First-principles data

Q: What does r2SCAN give for the point defect Cl_O (5-fold site) in orthorhombic CaVO3 (8.33% Cl)?
A: The lattice parameter a is 5.571 Å, the length of lattice vector b is 7.551 Å, the c lattice constant is 5.478 Å, the mean distance between the dopant and its 2 nearest neighbours is 2.350 Å and the volume change per atom is 8.846 %.

Task: estimate the r2SCAN result for the point defect Br_Se (site 3 of 4) in Cd2ZnSSe2 (space group Pm) (1 in 8).
Answer: lattice parameter a 7.337 Å, length of lattice vector b 4.142 Å, c lattice constant 10.26 Å, mean distance between the dopant and its 4 nearest neighbours 2.824 Å and volume change per atom 2.356 %

Task: estimate the r2SCAN result for the point defect W_Mo in Zr2MoCu (space group Fm-3m) (1 in 8).
Answer: lattice parameter a 6.597 Å, mean distance between the dopant and its 8 nearest neighbours 2.860 Å and volume change per atom 0.052 %

Task: estimate the r2SCAN result for HfNi3 (space group Pmmn).
Answer: lattice parameter a 4.137 Å, length of lattice vector b 5.201 Å, c lattice constant 4.722 Å, ρ 11.59 g/cm^3, average nearest-neighbor distance 2.510 Å and mean Ni–neighbor distance (12 nearest neighbors) 2.615 Å

Q: What does r2SCAN give for CuGaSn2O6 (space group R3)?
A: The lattice parameter a is 5.310 Å and the c lattice constant is 13.87 Å.

Q: What does r2SCAN give for Na substituting for Mg (next to 1 S and 3 Se) in MgCdSSe (space group Cm) (1 in 8)?
A: The lattice parameter a is 15.55 Å, the length of lattice vector b is 4.172 Å, the c lattice constant is 7.220 Å, the mean distance between the dopant and its 4 nearest neighbours is 2.727 Å and the volume change per atom is 1.068 %.

Q: What does r2SCAN give for Ru3CuAl8 (space group Immm)?
A: The lattice parameter a is 4.442 Å, the length of lattice vector b is 8.355 Å, the c lattice constant is 8.928 Å, the ρ is 5.839 g/cm^3, the average nearest-neighbor distance is 2.573 Å and the shortest interatomic distance d_min is 2.551 Å.

Q: What does r2SCAN give for the point defect Hg_In in ScIn2N3 (space group Immm) (1 in 10)?
A: The lattice parameter a is 3.270 Å, the length of lattice vector b is 4.661 Å, the c lattice constant is 9.715 Å, the mean distance between the dopant and its 6 nearest neighbours is 2.416 Å and the volume change per atom is 0.866 %.

Q: What does r2SCAN give for In substituting for Au in Ba2MgAu6Si (space group R-3m) (1 in 18)?
A: The lattice parameter a is 6.838 Å, the c lattice constant is 18.49 Å, the mean distance between the dopant and its 6 nearest neighbours is 2.935 Å and the volume change per atom is 1.203 %.

Q: What does HSE06 give for KP2BiSe6 (space group P2_1)?
A: The lattice parameter a is 7.027 Å, the length of lattice vector b is 7.925 Å and the c lattice constant is 10.46 Å.

Task: estimate the r2SCAN result for Cr6AlP (space group Pm-3).
Answer: lattice parameter a 4.492 Å

Q: What does r2SCAN give for the point defect Li_Nb (3-fold site) in Nb4AlC3 MAX phase (12.5% Li)?
A: The lattice parameter a is 3.141 Å, the c lattice constant is 24.55 Å and the volume change per atom is 1.133 %.

Q: What does r2SCAN give for the point defect Na_V in ZnV2O4 (space group I4_1/amd) (1 in 8) (remark: not the ground state)?
A: The lattice parameter a is 5.983 Å, the c lattice constant is 8.279 Å, the mean distance between the dopant and its 6 nearest neighbours is 2.223 Å and the volume change per atom is 0.810 %.

Task: estimate the r2SCAN result for NbWMo (space group I4mm).
Answer: lattice parameter a 3.196 Å, c lattice constant 9.644 Å, ρ 12.56 g/cm^3, average nearest-neighbor distance 2.749 Å and shortest interatomic distance d_min 2.731 Å

Task: estimate the r2SCAN result for the point defect Bi_Pt in B20 PtAl (space group P2_13) (1 in 16).
Answer: lattice parameter a 4.941 Å, mean distance between the dopant and its 7 nearest neighbours 2.874 Å and volume change per atom 3.924 %

Task: estimate the r2SCAN result for the point defect Hf_Ca in Ca3InO (space group Pm-3m) (1 in 21).
Answer: lattice parameter a 4.840 Å, mean distance between the dopant and its 2 nearest neighbours 2.109 Å and volume change per atom -1.242 %

Q: What does rVV10 give for Gd substituting for Mo in alpha-MoO3 (space group Pnma) (25% Gd)?
A: The lattice parameter a is 13.42 Å, the length of lattice vector b is 3.809 Å, the c lattice constant is 4.114 Å, the mean distance between the dopant and its 4 nearest neighbours is 2.230 Å and the volume change per atom is 1.560 %.

Q: What does r2SCAN+D3(BJ) give for NbSnS2Se2 (space group C2/m)?
A: The lattice parameter a is 13.49 Å, the length of lattice vector b is 3.590 Å, the c lattice constant is 6.598 Å, the ρ is 5.107 g/cm^3, the average nearest-neighbor distance is 2.556 Å and the cell angle beta (conventional cell) is 118.0 degrees.

Q: What does r2SCAN give for Ta substituting for V in Ca3V2O8 (space group C2/m) (1 in 8)?
A: The lattice parameter a is 9.955 Å, the length of lattice vector b is 5.544 Å, the c lattice constant is 6.802 Å, the mean distance between the dopant and its 4 nearest neighbours is 1.844 Å and the volume change per atom is 1.830 %.

Q: What does r2SCAN give for Sc4AgZn2Al (space group R-3m)?
A: The lattice parameter a is 4.763 Å, the c lattice constant is 23.34 Å, the ρ is 4.839 g/cm^3, the average nearest-neighbor distance is 2.901 Å and the shortest interatomic distance d_min is 2.888 Å.

Q: What does PBEsol give for Eu2ZnCu3Ga4 (space group Cm) (remark: doubtful: the k-mesh, or the interpolation on it, may be too coarse)?
A: The lattice parameter a is 8.394 Å, the length of lattice vector b is 8.391 Å, the c lattice constant is 10.86 Å and the cell angle beta (conventional cell) is 112.6 degrees.

Q: What does r2SCAN give for Zr3O (space group P6322)?
A: The lattice parameter a is 5.652 Å, the c lattice constant is 5.197 Å, the ρ is 6.691 g/cm^3, the average nearest-neighbor distance is 2.274 Å and the mean Zr–neighbor distance (2 nearest neighbors) is 2.274 Å.
In the lab, Zr3O (P6322) shows a = 5.617, c = 5.185 Å (powder, doped, neutron diffraction).

Task: estimate the r2SCAN result for Al substituting for Cd in ilmenite CdSnO3 (space group R-3) (1 in 8).
Answer: lattice parameter a 5.471 Å, c lattice constant 14.73 Å, mean distance between the dopant and its 6 nearest neighbours 2.054 Å and volume change per atom -2.089 %

Q: What does HSE06 give for the point defect S_O (5-fold site) in palmierite-type Ba3Nb2O8 (space group R-3m) (3.12% S)?
A: The lattice parameter a is 6.207 Å, the c lattice constant is 21.15 Å, the ⟨dNN⟩ at the dopant site is 2.301 Å and the volume change per atom is 2.283 %.

Q: What does r2SCAN give for the point defect Nb_Ta in TaMnRh6 (space group P4/mmm) (1 in 4)?
A: The lattice parameter a is 5.430 Å, the c lattice constant is 3.836 Å, the mean distance between the dopant and its 12 nearest neighbours is 2.718 Å and the volume change per atom is 0.018 %.

Q: What does HSE06 give for the point defect Cr_P in CuPN2 (space group I-42d) (1 in 8)?
A: The lattice parameter a is 4.481 Å, the c lattice constant is 7.779 Å, the mean distance between the dopant and its 4 nearest neighbours is 1.814 Å and the volume change per atom is 1.638 %.

Q: What does r2SCAN give for the point defect Cd_In in Zr4InGe (space group P4/mcc) (12.5% Cd)?
A: The lattice parameter a is 6.811 Å, the c lattice constant is 5.549 Å, the mean distance between the dopant and its 10 nearest neighbours is 2.964 Å and the volume change per atom is -0.091 %.

Task: estimate the r2SCAN result for the point defect Bi_Ti in anti-CdI2-type Ti2O (1 in 18).
Answer: lattice parameter a 2.966 Å, c lattice constant 4.983 Å, mean distance between the dopant and its 3 nearest neighbours 2.639 Å and volume change per atom 3.963 %

Q: What does r2SCAN give for the point defect Sc_La (next to 4 Ag, 6 La and 4 Zn) in La4AgZn3 (space group P4/mmm) (1 in 16)?
A: The lattice parameter a is 3.714 Å, the c lattice constant is 15.05 Å, the mean distance between the dopant and its 14 nearest neighbours is 3.304 Å and the volume change per atom is -3.116 %.

Q: What does r2SCAN+D3(BJ) give for Sc substituting for Ga in GaS (space group R-3m) (1 in 14)?
A: The lattice parameter a is 3.638 Å, the c lattice constant is 22.65 Å, the mean distance between the dopant and its 4 nearest neighbours is 2.540 Å and the volume change per atom is 0.242 %.

Q: What does PBEsol give for Zr3TiIn3Se8 (space group R-3m)?
A: The lattice parameter a is 7.329 Å and the c lattice constant is 23.60 Å.

Q: What does r2SCAN give for the point defect As_Hg in zinc blende HgTe (1 in 16)?
A: The lattice parameter a is 6.592 Å, the mean distance between the dopant and its 4 nearest neighbours is 2.831 Å and the volume change per atom is 0.760 %.